Within PBEsol, PtRuScSn (I-4m2) is found to have an elastic constant C13 of 138.5 GPa, an elastic constant C33 of 268.9 GPa, an elastic constant C44 of 89.24 GPa, a Poisson's ratio (Hill average) of 0.298, a longitudinal speed of sound in a polycrystal of 5.028 km/s and a transverse speed of sound in a polycrystal of 2.697 km/s.
A (100) slab of Ca4FeO5 (I4/m) (11.0 Å thick) was studied in HSE06, where its ionization energy equals 3.00 eV.
A substitutional Ti impurity at the vanadium site (Ti_V) in N4Nb2TaV (P-6m2) (1 in every 4 substituted) was studied in r2SCAN, where its lattice constant a equals 2.913 Å, its lattice constant c equals 11.28 Å, its mean distance from the doped site to its 6 nearest neighbours equals 2.147 Å and its change in volume per atom equals 0.642 %.
Within r2SCAN+D3(BJ)-ATM, a substitutional Lu impurity at the Hf site (Lu_Hf) in HfSTe7Zr3 (P3m1) (1 in every 4 substituted) is found to have a density of states within about 0.4 eV of the Fermi level of 0.194 states/eV per atom.
Cl substituting for Br (next to 5 Cs and 1 Rb) in Cs3RbBr4 (Cmmm) (1 in 16) was studied in HSE06, where its lattice constant a equals 10.24 Å, its lattice constant b equals 14.50 Å, its lattice constant c equals 5.117 Å, its mean distance from the doped site to its 6 nearest neighbours equals 3.547 Å and its change in volume per atom equals -0.805 %.
A sheet of CuCN2 (Cmcm) (1 layer) was studied in rMS-RPBEl, where its calculated band gap equals 0.00 eV.
A substitutional Sn impurity at the Bi site (Sn_Bi) in BiNi2Sc4Zr (Fmmm) (1 in every 4 substituted) was studied in optPBE-vdW, where its density of states within about 0.4 eV of the Fermi level equals 1.132 states/eV per atom.
Within SCAN, a substitutional Bi impurity at the Ba site (Bi_Ba) (site 3 of 3) in 6H-Ba4O9Ta2 (P63/m) (1 in every 8 substituted) (remark: doubtful: it includes the strain energy of another functional's geometry) is found to have a substitution energy of 6.13 eV.
Within r2SCAN+D3(BJ), Cd2Mg2S3Te (P3m1) is found to have a volume of 25.9 Å³/atom.
AgCd2MgY4 (I4mm) was studied in r2SCAN, where its density of states within about 0.4 eV of the Fermi level equals 0.786 states/eV per atom and its energy of mixing from Mg3Y4Ag and Cd3Y4Ag in the P4/mmm structure equals 0.148 meV/atom.
Within PBEsol, neutral Ni on the Cu site (Ni_Cu) in CuNiRu2 (P2/m) (32-atom supercell, elemental reference states) is found to have a formation energy of -0.37 eV.
Within r2SCAN+SOC, the (111) surface of L12 YPd3 (Pm-3m) (11.7 Å film) is found to have a density of states within about 0.2 eV of the Fermi level of 0.392 states/eV per atom.
Within PBEsol, a substitutional Co impurity at the Ni site (Co_Ni) (site 3 of 4) in CaNi8Y3 (Cm) (1 in every 24 substituted) is found to have a density of states within about 0.4 eV of the Fermi level of 0.812 states/eV per atom, a spin polarisation near the Fermi level of -3.46 %, a net spin moment of the cell of 0.704 μB and a largest spin moment on one atom of 0.407 μB.
NiRuSc2 (P4/mmm) was studied in N12, where its density of states within about 0.4 eV of the Fermi level equals 0.451 states/eV per atom.
Within Stillinger-Weber (force field), SSeZn2 (Pmc21) is found to have a volume of 21.5 Å³/atom.
Within MS-PBEl, the (110) surface of YbGa (Pm-3m) (5.0 Å film) (remark: doubtful) is found to have a density of states within about 0.2 eV of the Fermi level of 0.807 states/eV per atom.
Within r2SCAN+SOC, a substitutional O impurity at the N site (O_N) (site 1 of 4) in HfN8Zr7 (P-6m2) (dopant: O, 12.5%) is found to have a density of states within about 0.4 eV of the Fermi level of 0.284 states/eV per atom.
A (100) slab of AsCdK (P4/nmm) (11.3 Å thick) was studied in HSE06, where its calculated smallest direct gap equals 0.759 eV.
Within PBEsol, a (11-20) slab of AsBaGe (P-6m2) (18.3 Å thick) is found to have a surface energy of 0.36 J/m2.
Ir substituting for Ru in NaBa3Ru2O9 (P63/mmc) (1 in 4) was studied in r2SCAN (remark: not the ground state; doubtful), where its substitution energy equals 0.75 eV.
BaLa3S3Te (Imma) was studied in SevenNet-l3i5 (machine-learned potential), where its formation energy equals -1.88 eV/atom.
A neutral vacant Hf site (Va_Hf) (14-fold site) in Cu2GaHf2InPd2 (P-4m2) (32 atoms/cell) was studied in r2SCAN, where its mean outward shift of the defect site's first shell of neighbours equals -0.279 Å and its largest shift of a host atom equals 1.136 Å.
A sheet of Janus SnSSe (P3m1) (2 layers) was studied in LDA, where its hole mass (harmonic mean over directions) equals 0.651 m_e.
AsBa2BiCd (Cmc21) was studied in PBEsol, where its calculated band gap equals 0.00 eV.
In experiments on bulk O2Zr (monoclinic, P21/c), the smallest direct gap is 5.3 eV (electron energy loss spectroscopy). Within HISS, a (010) slab of orthorhombic-I O2Zr (Pbca) (10.0 Å thick) is found to have a calculated smallest direct gap of 5.953 eV.
Within r2SCAN, Ga substituting for In (site 2 of 2) in SrLa5In4 (P4/mmm) (1 in 16) is found to have a lattice constant a of 3.941 Å, a lattice constant c of 22.10 Å, a mean distance from the doped site to its 8 nearest neighbours of 3.338 Å and a change in volume per atom of -0.625 %.
Within PBEsol, a (100) slab of Au3In4Sn2 (I-4m2) (7.0 Å thick) (remark: doubtful) is found to have a density of states within about 0.2 eV of the Fermi level of 0.483 states/eV per atom.
A (100) slab of V-phase AlSc2Si2 (19.6 Å thick) was studied in PBEsol, where its work function equals 3.58 eV.
Within HSE06, Zr substituting for Ti (next to 8 Ti) in Ti5Nb2Au (I4/mmm) (1 in 20) is found to have a density of states within about 0.4 eV of the Fermi level of 0.991 states/eV per atom.
Within r2SCAN+SOC, Sr9YAg4Zn2 (Cm) (middle pair) (remark: doubtful: it includes the strain energy of another functional's geometry) is found to have an interaction energy of the pair (negative for attraction) of 0.101 eV.
A (110) slab of SeTeY2 (P4mm) (14.5 Å thick) was studied in vdW-DF3-opt1, where its work function equals 3.14 eV.
Within PBEsol, a neutral C interstitial in Nb5S2 (P-1) (28-atom cell) is found to have a density of states within about 0.4 eV of the Fermi level of 0.692 states/eV per atom.